Simulation summary

With rev-vdW-DF2, we obtain for PdSeS (Pca2$_1$) (+3% [010] uniaxial strain, lateral dimensions fixed) an E(ε) − E(0) of 1.197 meV/atom and an axial stress under uniaxial loading (tensile positive) of 0.658 GPa. Calculations on HfSSe (R3m) (uniaxial strain ε = -1% along [1-100]) with DFT-PBE (remark: doubtful: the gap is so narrow that the bands may be inverted) yield a harmonic mean of the directional hole effective masses of 0.319 m_0. Calculations on TiMo (R-3m) with PET-MAD-S 1.6 (machine-learned potential) (remark: doubtful: it relaxed to a cell whose proportions differ from the given one's by over 8%) yield a mean atomic volume of 16 Å³/atom. Calculations on Sr2TiZrO6 (P4/mmm) with DFT-PBEsol yield a formation energy per atom of -3.3 eV per atom. With DFT-PBE, we obtain for Li$_2$MgSi$_2$O$_6$ (R-3) (at 3 GPa) a unit-cell parameter a of 4.991 Å, a unit cell dimension c of 15.15 Å, a theoretical density of 2.901 g/cm^3, an average nearest-neighbor distance of 1.716 Å, a minimum first-shell distance around Li of 2.014 Å and a longest center-to-vertex distance in the Li coordination polyhedron of 2.014 Å. Calculations on Al$_2$SbBi (Pm) (44% unlike-species pairs, Pm ordering) with PET-OMat-S (machine-learned potential) yield a formation energy per atom of 0.0 eV per atom. Calculations on ordered Mg$_{0.6}$Zn$_{0.4}$Se (C2/m) with MACE-MPA-0 (machine-learned potential) yield a formation energy per atom of -0.9 eV per atom. Calculations on alpha-MgSO$_4$ (-1.5% equibiaxial strain in (001), other strain components zero) with DFT (r2SCAN) yield an average nearest-neighbor distance of 1.553 Å, a minimum first-shell distance around Mg of 1.992 Å and a longest center-to-vertex distance in the Mg coordination polyhedron of 2.107 Å. With MACE-MPA-0 (machine-learned potential), we obtain for ordered CuIn$_{0.5}$Ga$_{0.5}$O$_2$ (C2/m) an incompressibility of 126 GPa. With GFN1-xTB (tight binding), we obtain for GeSi3 (R3m) (-2.4% biaxial strain in the (0001) plane) a mean atomic volume of 22 Å³/atom. Calculations on ordered Zr$_{0.75}$Ti$_{0.25}$Se$_2$ (Amm2) with SevenNet-l3i5 (machine-learned potential) (remark: doubtful: it relaxed to a cell whose proportions differ from the given one's by over 8%) yield a min. optical phonon freq. at Γ (imag. as negative) of -31.34 1/cm. Calculations on Al3P2As (P3m1) (-1% uniaxial strain along [0001]) with SevenNet-l3i5+D3(BJ) (machine-learned potential) yield an E(ε) − E(0) of 0.859 meV/atom and an axial stress under uniaxial loading (tensile positive) of -1.313 GPa. With HSE06@PBE, we obtain for R-Nb2O5 (C2/m) (remark: doubtful: the result may owe much to the strain of another method's geometry) a calculated lowest direct bandgap of 4.991 eV. Experimentally, Nb2O5 (orthorhombic T-phase, Pbam) has a band gap of 3.42 eV (powder, UV-vis spectroscopy). Calculations on WMoSe3Te (P3m1) (-1% biaxial strain in the (0001) plane) with PBE+D3(BJ) yield a unit-cell parameter a of 3.294 Å, a unit cell dimension c of 26.06 Å, a theoretical density of 8.734 g/cm^3, an average nearest-neighbor distance of 2.558 Å, a minimum first-shell distance around Te of 2.692 Å and a longest center-to-vertex distance in the Te coordination polyhedron of 2.701 Å. Calculations on TiAu$_2$ (I4/mmm) (-0.8% equibiaxial strain in (001)) with DFT (r2SCAN) yield a calculated E$_{gap}$ of 0.0 eV. Calculations on TaSbO$_5$ (I4mm) with DFT-PBEsol (remark: doubtful) yield a harmonic mean of the directional hole effective masses of 1.463 m_0. With DFT-PBEsol, we obtain for MnPtNi$_6$ (P4/mmm) (+2% [110] uniaxial strain, lateral dimensions fixed) an average nearest-neighbor distance of 2.497 Å, a minimum first-shell distance around Ni of 2.492 Å and a longest center-to-vertex distance in the Ni coordination polyhedron of 2.563 Å. With DFT-PBEsol, we obtain for ordered Ga$_{0.25}$Al$_{0.75}$As (Amm2) (uniaxial strain ε = -1.5% along [100]) (remark: without LO-TO splitting) a highest phonon wavenumber at q = 0 (without LO–TO splitting) of 381 1/cm. Calculations on PbSiGe$_2$ (P-4m2) (at the lattice parameters of SnSiGe$_2$) with DFT-PBEsol yield a N(E) within ~0.2 eV of E$_F$ of 0.080 states/eV per atom. With HSE06@PBE, we obtain for Sn2ZnO3 (P4mm) a calculated lowest direct bandgap of 2.142 eV. With DFT-PBEsol, we obtain for rutile TiO2 (P42/mnm) (+1.5% biaxial strain in the (001) plane, other dimensions held) an E(ε) − E(0) of 6.469 meV/atom and a direction-averaged in-plane stress σ$_{ip}$ (positive for tension) of 6.431 GPa. Calculations on HfReSe$_4$ (P2/m) (at 4 GPa) with PBE+D3(BJ) yield a mean atomic volume of 19 Å³/atom. With DFT-PBEsol, we obtain for Be$_3$MnAu$_3$Hg (R3) (+3% equibiaxial strain in (0001), other strain components zero) a N(E) within ~0.4 eV of E$_F$ of 0.353 states/eV per atom, a largest single-site spin moment (m$_{max}$) of 3.792 μ_B and a direction-averaged in-plane stress σ$_{ip}$ (positive for tension) of 7.213 GPa. With PBE+D3(BJ), we obtain for K2La2Sb2O (Imm2) (remark: doubtful: it includes the strain energy of another functional's geometry) a formation energy per atom of -1.3 eV per atom. Calculations on HfSiO$_4$ (I-4m2) (-1.5% equibiaxial strain in (001)) with DFT (LDA) yield a strain perpendicular to the (001) plane of 1.478 %. With DFT (LDA), we obtain for Al$_7$PAs$_6$ (Imm2) (remark: doubtful: it includes the strain energy of another functional's geometry) a formation energy per atom of -0.5 eV per atom. With AM05, we obtain for ordered TaSi$_{1.5}$Ge$_{0.5}$ (Amm2) a N(E) within ~0.2 eV of E$_F$ of 0.276 states/eV per atom. Calculations on HfZr$_3$C$_3$N (R3m) (+2.4% equibiaxial strain in (0001), other strain components zero) with DFT (r2SCAN) yield a calculated E$_{gap}$ of 0.0 eV. With DFT-PBE, we obtain for HfNiGe (F-43m) (+2% equibiaxial strain in (001), other strain components zero) an E(ε) − E(0) of 13.20 meV/atom and a direction-averaged in-plane stress σ$_{ip}$ (positive for tension) of 6.144 GPa. With r2SCAN+rVV10, we obtain for B2 CoFe (-2% equibiaxial strain in (001)) a magnetic moment per atom of 2.4 μ_B/atom. In experiments on unstrained CoFe (Pm-3m), the saturation moment per atom is 2.4 μB (nearly complete atomic order). With DFT-PBEsol, we obtain for ordered PbTi$_{0.5}$Hf$_{0.5}$O$_3$ (Amm2) a mean atomic volume of 13 Å³/atom. With DFT (r2SCAN), we obtain for hcp Ti a mean atomic volume of 17 Å³/atom. Experiment gives it a volume of 17.66 Å³/atom (diffraction).